First-principles data

Compound  Space group  Case  Method  Remark  Result  experimental value
Ag5Cu3  C2/m  -  PBEsol  -  ΔH<sub>f</sub> 0.06 eV atom⁻¹  -
TbGa2  P6/mmm  (11-20) surface, 8.4 Å film  PBEsol  -  electron work function 4.25 eV  -
MnAl3  P42/mnm  (100) surface, 12.4 Å film  HSE06  -  magnetic moment per atom 0.63 μB/atom  -
Ag2 Be1 I4  I-42m, No. 121  -  PBEsol  -  m<sub>h</sub>* (harmonic average over directions) 0.540 m0; Voigt–Reuss–Hill shear modulus 7.04 GPa; isotropic Young's modulus in the Voigt–Reuss–Hill (VRH) scheme 18.67 GPa; C<sub>11</sub> 23.57 GPa; C<sub>12</sub> 11.33 GPa  -
Ba2In2O5  C2/c  Pb substituting for In, 1 in 8  HSE06  -  theoretical widest band gap in the vicinity of the Fermi level 0.645 eV; theoretical ε(lowest unoccupied) − ε(highest occupied) 0.000 eV  Ba2In2O5 (Ima2): optical gap = 2.94 eV (at an unstated temperature, by diffuse reflectance spectroscopy, on a polycrystal)
W4Mo4Cr  Fmmm  (010) surface, 9.3 Å film  PBEsol  -  surface energy σ 3.52 J/m^2  -
Cu5 Sc1 Y4  P4/mmm, No. 123  -  PBEsol  -  density of states N(E) averaged over approximately E<sub>F</sub> ± 0.2 eV 0.614 states/eV per atom; Voigt–Reuss–Hill shear modulus 39.68 GPa; isotropic Young's modulus in the Voigt–Reuss–Hill (VRH) scheme 102.4 GPa; C<sub>11</sub> 130.9 GPa; C<sub>12</sub> 51.78 GPa; C<sub>13</sub> 59.91 GPa  -
Fe3 Mn1 Ni2 Pt6  C2/m, No. 12  -  MACE-MPA-0 (machine-learned potential)  not the ground state  ΔH<sub>f</sub> -0.23 eV atom⁻¹  -
Ta3B2  P4/mbm  Te substituting for B, 1 in 12  HSE06  doubtful: it includes the strain energy of another functional's geometry  energy of substitution 4.81 eV  -
Ca1 Se6 Sn4  Cmm2, No. 35  -  PBEsol  -  B<sub>0</sub> 51 GPa  -
Na4SnSe4  P-421c  -  vdW-DF3-opt1  -  theoretical band-gap energy 1.45 eV  Na4SnSe4 (tetragonal): band gap = 2.17 eV (single crystal)
stannite-type Cu<sub>2</sub>ZnSnSe<sub>4</sub>  -  copper-site iridium (Ir<sub>Cu</sub>), 1-in-8 replacement  r2SCAN  doubtful  energy of substitution 2.52 eV  -
Ca4 Co3 Mg1 S8  Fmm2, No. 42  -  r2SCAN  doubtful: the reference from which the result counts may be unsound  alloy formation enthalpy from the Pmmn parent compounds CaMgS<sub>2</sub> and CaCoS<sub>2</sub> -4.873 meV/atom  -
CdHgTe2  P3m1  (11-20) surface, 4.6 Å film  PBEsol  -  electron affinity (EA) 3.43 eV  -
Nb7 V1  I4/mmm, No. 139  vanadium-site chromium (Cr<sub>V</sub>), 1-in-4 replacement  r2SCAN  -  energy of substitution 0.48 eV  -
YMnGe  P4/nmm  (001) surface, 14.3 Å film  PBEsol  -  surface energy σ 0.82 J/m^2  -
Zn8SSe7  P3m1  neutral Se vacancy (site 1 of 7), 48-atom cell  HSE06  -  theoretical widest band gap in the vicinity of the Fermi level 2.386 eV; theoretical ε(lowest unoccupied) − ε(highest occupied) 2.386 eV  -
Hf5 In1(110) slab  P4/mmm, No. 123  4.4 Å slab  HSE06  -  density of states N(E) averaged over approximately E<sub>F</sub> ± 0.2 eV 0.773 states/eV per atom  -
Ni2AgSn4  R-3m  -  r2SCAN  -  density of states N(E) averaged over approximately E<sub>F</sub> ± 0.2 eV 0.339 states/eV per atom  -
F5 H2 K2 O1 V1  C2/c, No. 15  vanadium-site titanium (Ti<sub>V</sub>), 1-in-4 replacement  PBEsol  doubtful: the moment doesn't fit the electron count, so bands are partly filled on this k-mesh  theoretical widest band gap in the vicinity of the Fermi level 4.158 eV; theoretical ε(lowest unoccupied) − ε(highest occupied) 0.000 eV  -
Ca3HfPd4  P4/mmm  Ti substituting for Hf, 1 in 4  PBEsol  -  energy of substitution 0.52 eV  -
Cd2 Mg1 S3(100) slab  Cmc2<sub>1</sub>, No. 36  6.1 Å slab  r2SCAN+D3(BJ)  -  surface energy σ 0.61 J/m^2  -
CaTaN2  R-3m  (11-20) surface, 9.4 Å film  HISS+SOC  -  electron work function 2.15 eV  -
Ti3Rh3Pt3Cu2Pd  P-1  -  PBEsol  -  average volume per atom 13.8 A^3/atom  -